(CH6N3)(N3O4) (P-1): calculated and measured properties

Volume. Calculations give 8.9 Å³/atom with r2SCAN+rVV10. In the lab it is 9.70 Å³/atom (diffraction).